AsCd$_4$ISe$_2$ (Aem2, no. 39) was studied in MACE-MPA-0+D3(BJ) (machine-learned potential), where its isotropic aggregate V$_S$ equals 1.305 km s⁻¹ and its θ$_D$ from the mean sound velocity equals 139.6 K. Within DFT-r2SCAN, CdGa2S2Se2 (P1) is found to have an isotropic aggregate V$_S$ of 2.188 km s⁻¹ and a θ$_D$ from the mean sound velocity of 249.6 K. Lu$_3$NbO$_7$ (Pnma, no. 62) was studied in DFT-r2SCAN, where its isotropic aggregate V$_S$ equals 3.097 km s⁻¹ and its θ$_D$ from the mean sound velocity equals 439.8 K. MnPd$_6$Ta (P4/mmm, no. 123) (at 10 GPa) was studied in HSE12, where its isotropic aggregate V$_S$ equals 2.896 km s⁻¹ and its θ$_D$ from the mean sound velocity equals 395.9 K. Within DFT-PBEsol, AgScSrTe$_3$ (Cmcm, no. 63) is found to have an isotropic aggregate V$_S$ of 1.805 km s⁻¹ and a θ$_D$ from the mean sound velocity of 197.9 K. Within PET-OMat-S (machine-learned potential), BaPtS$_6$Te (P$\bar{3}$1m, no. 162) is found to have an isotropic aggregate V$_S$ of 1.372 km s⁻¹ and a θ$_D$ from the mean sound velocity of 153.2 K. Within PET-OMAD-S (machine-learned potential), Al$_2$Li$_2$S$_3$Se (P1, no. 1) (P1 order with 58% unlike pairs) is found to have an isotropic aggregate V$_S$ of 2.822 km s⁻¹ and a θ$_D$ from the mean sound velocity of 345.4 K. In2Sc3GaN6 (Pm) was studied in DFT-PBEsol, where its isotropic aggregate V$_S$ equals 4.237 km s⁻¹ and its θ$_D$ from the mean sound velocity equals 622.6 K. Within DFT-PBEsol, Cs$_2$KRbSe$_6$ (Cm, no. 8) is found to have an isotropic aggregate V$_S$ of 1.400 km s⁻¹ and a θ$_D$ from the mean sound velocity of 144.1 K. FeIr$_3$Zr$_4$ (I4/mmm, no. 139) was studied in DFT-PBEsol, where its isotropic aggregate V$_S$ equals 1.865 km s⁻¹ and its θ$_D$ from the mean sound velocity equals 244.0 K. Within DFT-HSE06, Ag$_7$Cd (Fm$\bar{3}$m, no. 225) (on the lattice of Ag7In) (remark: doubtful) is found to have an isotropic aggregate V$_S$ of 1.067 km s⁻¹ and a θ$_D$ from the mean sound velocity of 137.4 K. CsKMgPb (Ama2, no. 40) was studied in DFT-PBEsol, where its isotropic aggregate V$_S$ equals 1.184 km s⁻¹ and its θ$_D$ from the mean sound velocity equals 112.2 K. Within DFT-PBEsol, S$_4$SrTl$_2$Zn$_2$ (C2/m, no. 12) is found to have an isotropic aggregate V$_S$ of 1.428 km s⁻¹ and a θ$_D$ from the mean sound velocity of 164.2 K. HfP$_4$Sr$_2$Zr (Imma, no. 74) was studied in MACE-MPA-0 (machine-learned potential), where its isotropic aggregate V$_S$ equals 3.074 km s⁻¹ and its θ$_D$ from the mean sound velocity equals 357.1 K. Pb$_3$S$_2$Te (C2/m, no. 12) (C2/m order) was studied in PET-OMat-S (machine-learned potential), where its isotropic aggregate V$_S$ equals 1.735 km s⁻¹ and its θ$_D$ from the mean sound velocity equals 185.9 K. Within DFT-r2SCAN, NTi$_2$Zr (Cmmm, no. 65) is found to have an isotropic aggregate V$_S$ of 4.187 km s⁻¹ and a θ$_D$ from the mean sound velocity of 558.0 K. Within DFT-r2SCAN, Cr$_3$Ir$_{13}$ (Amm2, no. 38) is found to have an isotropic aggregate V$_S$ of 3.271 km s⁻¹ and a θ$_D$ from the mean sound velocity of 447.9 K. Lu2AsTe (P-6m2, #187) was studied in PET-OMAD-S (machine-learned potential), where its isotropic aggregate V$_S$ equals 1.695 km s⁻¹ and its θ$_D$ from the mean sound velocity equals 193.0 K. NbSe$_2$ (Pa$\bar{3}$, no. 205) was studied in rVV10, where its isotropic aggregate V$_S$ equals 2.185 km s⁻¹ and its θ$_D$ from the mean sound velocity equals 259.1 K. In the lab, NbSe2 (layered hexagonal, P63/mmc) shows a Debye temperature of 224 K (single crystal, calorimetric, specific heat). Within DFT-PBEsol, Co$_2$GeNi$_2$Si (P4mm, no. 99) (on the lattice of Pt2Ni2GeSi) is found to have an isotropic aggregate V$_S$ of 2.336 km s⁻¹ and a θ$_D$ from the mean sound velocity of 331.6 K. Within DFT-r2SCAN, BaGd$_2$Se$_3$ (P$\bar{3}$m1, no. 164) (remark: not the ground state) is found to have an isotropic aggregate V$_S$ of 2.186 km s⁻¹ and a θ$_D$ from the mean sound velocity of 239.1 K. ZnSnAs2 (Amm2) was studied in PET-OMAD-S (machine-learned potential), where its isotropic aggregate V$_S$ equals 2.197 km s⁻¹ and its θ$_D$ from the mean sound velocity equals 249.4 K. In experiments on ZnSnAs2 (I-42d), the transverse speed of sound is 2.49 km/s. In experiments on ZnSnAs2 (chalcopyrite, I-42d), the Debye temperature is 271 K (calorimetric, 0 K value, low-temperature specific heat). Within DFT-HSE06, MgNi2Al (P63/mmc) is found to have an isotropic aggregate V$_S$ of 3.030 km s⁻¹ and a θ$_D$ from the mean sound velocity of 419.7 K. InPd$_4$Sc$_2$Zn (C2/m, no. 12) (C2/m order) was studied in PET-OMAD-S (machine-learned potential), where its isotropic aggregate V$_S$ equals 1.818 km s⁻¹ and its θ$_D$ from the mean sound velocity equals 241.8 K. Within PET-MAD-S 1.6 (machine-learned potential), As$_2$Hf$_3$Sb$_2$Zr (P$\bar{3}$m1, no. 164) (P-3m1 order with 20% unlike pairs) is found to have an isotropic aggregate V$_S$ of 2.499 km s⁻¹ and a θ$_D$ from the mean sound velocity of 296.2 K. Within DFT-r2SCAN, Co$_4$GaPt$_4$ (I4/mmm, no. 139) is found to have an isotropic aggregate V$_S$ of 2.261 km s⁻¹ and a θ$_D$ from the mean sound velocity of 318.3 K. Within DFT-r2SCAN, Ag$_2$MgSSnTe$_3$ (Cc, no. 9) is found to have an isotropic aggregate V$_S$ of 1.592 km s⁻¹ and a θ$_D$ from the mean sound velocity of 169.9 K. Fe$_4$ReV$_5$ (P4/mmm, no. 123) was studied in rVV10, where its isotropic aggregate V$_S$ equals 3.036 km s⁻¹ and its θ$_D$ from the mean sound velocity equals 436.1 K. Fe$_5$NiPdPt (Imma, no. 74) was studied in EAM (force field), where its isotropic aggregate V$_S$ equals 2.000 km s⁻¹ and its θ$_D$ from the mean sound velocity equals 291.6 K. Within rigid-ion Morse (force field), NiTiO3 (R32) (R32 order with 88% unlike pairs) (remark: not the ground state) is found to have an isotropic aggregate V$_S$ of 4.395 km s⁻¹ and a θ$_D$ from the mean sound velocity of 672.7 K. CuMnZr$_2$ (Immm, no. 71) was studied in MACE-MPA-0 (machine-learned potential), where its isotropic aggregate V$_S$ equals 2.402 km s⁻¹ and its θ$_D$ from the mean sound velocity equals 310.9 K. Li2InGaSe2Te2 (C2) was studied in DFT-PBEsol, where its isotropic aggregate V$_S$ equals 1.698 km s⁻¹ and its θ$_D$ from the mean sound velocity equals 187.3 K.